Computed values

crystal; symmetry; system; method; volume [Å³ per atom]; expt.
MnC₁₈N₅H₁₆O₄; No. 2; +3% [001] uniaxial strain; rVV10; 10; unstrained MnC18N5H16O4 (P-1): volume = 9.96 Å³/atom (296 K, diffraction)